First-principles data

L12 PdCu3, keeping the AuCu3 lattice; PET-MAD-S 1.6 (machine-learned potential); v_L (polycrystal) 4.086 km/s; transverse sound velocity v_t of the polycrystalline aggregate 2.170 km/s; Debye temperature from elastic constants 306.1 K; vs measured: unstrained PdCu3 (Fm-3m): Debye temperature 323 K (calorimetric, disordered)
B1 CdS; DFT (LDA); v_L (polycrystal) 4.832 km/s; transverse sound velocity v_t of the polycrystalline aggregate 2.537 km/s; Debye temperature from elastic constants 316.7 K; vs measured: CdS (P63mc): longitudinal speed of sound 4.47 km/s; CdS (hexagonal, class 6mm, P63mc): transverse speed of sound 1800 m/s (piezoelectrically stiffened shear mode v4D); CdS (wurtzite, P63mc): Debye temperature 219 K (0 K)
Cs2PbF6 (cesium lead fluoride) in Fm-3m, no. 225; PET-MAD-S 1.6 (machine-learned potential); v_L (polycrystal) 2.604 km/s; transverse sound velocity v_t of the polycrystalline aggregate 1.651 km/s; Debye temperature from elastic constants 192.1 K
SrBr2 (strontium bromide) in Fm-3m, no. 225, keeping the SrCl2 lattice; MACE-MPA-0 (machine-learned potential); v_L (polycrystal) 4.382 km/s; transverse sound velocity v_t of the polycrystalline aggregate 1.947 km/s; Debye temperature from elastic constants 213.0 K
MoAg intermetallic in Pm-3m, no. 221; EAM (force field) (remark: doubtful: the cell is unstable against strain in DFT); v_L (polycrystal) 5.602 km/s; transverse sound velocity v_t of the polycrystalline aggregate 2.764 km/s; Debye temperature from elastic constants 363.4 K
Al8As7P in Pmm2; DFT-PBEsol; v_L (polycrystal) 6.005 km/s; transverse sound velocity v_t of the polycrystalline aggregate 3.371 km/s; Debye temperature from elastic constants 395.0 K
Ti3Ag in Pm-3m; MACE-MPA-0 (machine-learned potential); v_L (polycrystal) 4.693 km/s; transverse sound velocity v_t of the polycrystalline aggregate 1.689 km/s; Debye temperature from elastic constants 221.7 K
ThPtSn in F-43m; SevenNet-l3i5 (machine-learned potential); v_L (polycrystal) 3.400 km/s; transverse sound velocity v_t of the polycrystalline aggregate 1.471 km/s; Debye temperature from elastic constants 166.1 K
PbTaO3 in Pm-3m, at 20 GPa; CHGNet 0.3.0 (machine-learned potential); v_L (polycrystal) 4.846 km/s; transverse sound velocity v_t of the polycrystalline aggregate 1.796 km/s; Debye temperature from elastic constants 262.1 K
CuNi3 intermetallic in Pm-3m, no. 221; EAM (force field); v_L (polycrystal) 5.570 km/s; transverse sound velocity v_t of the polycrystalline aggregate 3.027 km/s; Debye temperature from elastic constants 450.4 K
ZrAl2 intermetallic in Fd-3m, no. 227; DFT-PBEsol; v_L (polycrystal) 7.357 km/s; transverse sound velocity v_t of the polycrystalline aggregate 4.602 km/s; Debye temperature from elastic constants 582.9 K
antifluorite Mg2Ge in Fm-3m, no. 225; DFT (LDA); v_L (polycrystal) 6.054 km/s; transverse sound velocity v_t of the polycrystalline aggregate 3.803 km/s; Debye temperature from elastic constants 454.0 K; vs measured: Debye temperature 488 K
L12 FeNi3; EAM (force field); v_L (polycrystal) 5.394 km/s; transverse sound velocity v_t of the polycrystalline aggregate 2.838 km/s; Debye temperature from elastic constants 423.6 K; vs measured: FeNi3 (phase not stated): Debye temperature 400 K (calorimetric, approximate value, specific heat)
TaMnNiAl intermetallic in F-43m, no. 216; SevenNet-0 (machine-learned potential); v_L (polycrystal) 4.951 km/s; transverse sound velocity v_t of the polycrystalline aggregate 1.954 km/s; Debye temperature from elastic constants 277.0 K
rutile NiF2; DFT-r2SCAN; v_L (polycrystal) 6.202 km/s; transverse sound velocity v_t of the polycrystalline aggregate 2.963 km/s; Debye temperature from elastic constants 446.0 K; vs measured: longitudinal speed of sound 6.147 km/s (rutile, 300 K, isotropic Hill average from single-crystal elastic constants, ultrasonic pulse), transverse speed of sound 3.088 km/s (rutile, 300 K, isotropic Hill average from single-crystal elastic constants, ultrasonic pulse), Debye temperature 461.9 K (rutile, 300 K, from elastic constants, from Hill average sound velocities at room temperature, ultrasonic pulse)
KInSn intermetallic in F-43m, no. 216; PET-OMAD-S (machine-learned potential); v_L (polycrystal) 3.128 km/s; transverse sound velocity v_t of the polycrystalline aggregate 1.739 km/s; Debye temperature from elastic constants 180.8 K
BaSrZr2O6 in Fm-3m; rigid-ion Morse (force field); v_L (polycrystal) 7.448 km/s; transverse sound velocity v_t of the polycrystalline aggregate 4.234 km/s; Debye temperature from elastic constants 573.6 K
rock-salt LaP; DFT-PBEsol; v_L (polycrystal) 5.217 km/s; transverse sound velocity v_t of the polycrystalline aggregate 3.015 km/s; Debye temperature from elastic constants 331.9 K
Al3PAs2 in Imm2, no. 44; PBEsol+D3(BJ); v_L (polycrystal) 6.348 km/s; transverse sound velocity v_t of the polycrystalline aggregate 3.520 km/s; Debye temperature from elastic constants 417.8 K
CdCl2 (cadmium chloride) in Pnnm, no. 58; DFT-PBEsol (remark: doubtful); v_L (polycrystal) 3.521 km/s
S in Pm-3m; revPBE+D3(BJ) (remark: doubtful); v_L (polycrystal) 6.049 km/s; transverse sound velocity v_t of the polycrystalline aggregate 2.358 km/s; Debye temperature from elastic constants 315.6 K; vs measured: S (Fddd): Debye temperature 187.5 K (single crystal, from elastic constants, ultrasonic wave velocities)
ordered Ga0.5Al0.5Sb in Pmn21, no. 31; DFT-PBE; v_L (polycrystal) 4.284 km/s; transverse sound velocity v_t of the polycrystalline aggregate 2.495 km/s; Debye temperature from elastic constants 265.0 K
Mo4AlSe8 in F-43m; PET-OMat-S (machine-learned potential); v_L (polycrystal) 4.510 km/s; transverse sound velocity v_t of the polycrystalline aggregate 2.547 km/s; Debye temperature from elastic constants 306.7 K
fcc Pd; EAM (force field); v_L (polycrystal) 4.658 km/s; transverse sound velocity v_t of the polycrystalline aggregate 2.028 km/s; Debye temperature from elastic constants 278.2 K; vs measured: longitudinal speed of sound 4.64 km/s (cubic, 0 K), transverse speed of sound 1932 m/s (polycrystal, 293 K), Debye temperature 274 K (bulk value)
β-HgS in F-43m, no. 216, keeping the CdS lattice; DFT-PBE; v_L (polycrystal) 3.284 km/s; transverse sound velocity v_t of the polycrystalline aggregate 1.333 km/s; Debye temperature from elastic constants 151.9 K; vs measured: unstrained HgS (cinnabar, P3121): longitudinal speed of sound 2.4 km/s, transverse speed of sound 1.27 km/s; unstrained HgS (phase not stated): Debye temperature 152 K (calorimetric, extrapolated to 0 K)
LiInPtSn intermetallic in F-43m, no. 216; PET-MAD-S 1.6 (machine-learned potential); v_L (polycrystal) 3.352 km/s; transverse sound velocity v_t of the polycrystalline aggregate 1.298 km/s; Debye temperature from elastic constants 167.2 K
R8 Ge; DFT-PBE; v_L (polycrystal) 4.402 km/s; transverse sound velocity v_t of the polycrystalline aggregate 2.658 km/s; Debye temperature from elastic constants 314.0 K; vs measured: Ge (Fd-3m): longitudinal speed of sound 5.41 km/s, transverse speed of sound 3.1 km/s (293 K); Ge (cubic, Fd-3m): Debye temperature 366 K (300 K)
NaCl-type SnS; DFT-r2SCAN; v_L (polycrystal) 4.507 km/s; transverse sound velocity v_t of the polycrystalline aggregate 2.556 km/s; Debye temperature from elastic constants 291.4 K; vs measured: SnS (Pnma): longitudinal speed of sound 3715 m/s (ultrasonic pulse echo), transverse speed of sound 1701 m/s (ultrasonic pulse echo); SnS (orthorhombic, Pnma): Debye temperature 270 K (80 K)
Mg3GaAs (magnesium gallium arsenide) in Pm-3m, no. 221; PET-MAD-S 1.6 (machine-learned potential); v_L (polycrystal) 4.452 km/s; transverse sound velocity v_t of the polycrystalline aggregate 2.276 km/s; Debye temperature from elastic constants 260.2 K
ZrMnCoAl intermetallic in F-43m, no. 216; SevenNet-0 (machine-learned potential); v_L (polycrystal) 5.076 km/s; transverse sound velocity v_t of the polycrystalline aggregate 2.091 km/s; Debye temperature from elastic constants 290.1 K
ZrAs (zirconium arsenide) in Fm-3m, no. 225; DFT-PBEsol; v_L (polycrystal) 5.601 km/s; transverse sound velocity v_t of the polycrystalline aggregate 3.102 km/s; Debye temperature from elastic constants 380.4 K
ordered Ba0.25Ca0.75 in Fm-3m, no. 225; MACE-MPA-0 (machine-learned potential); v_L (polycrystal) 3.124 km/s; transverse sound velocity v_t of the polycrystalline aggregate 1.637 km/s; Debye temperature from elastic constants 151.7 K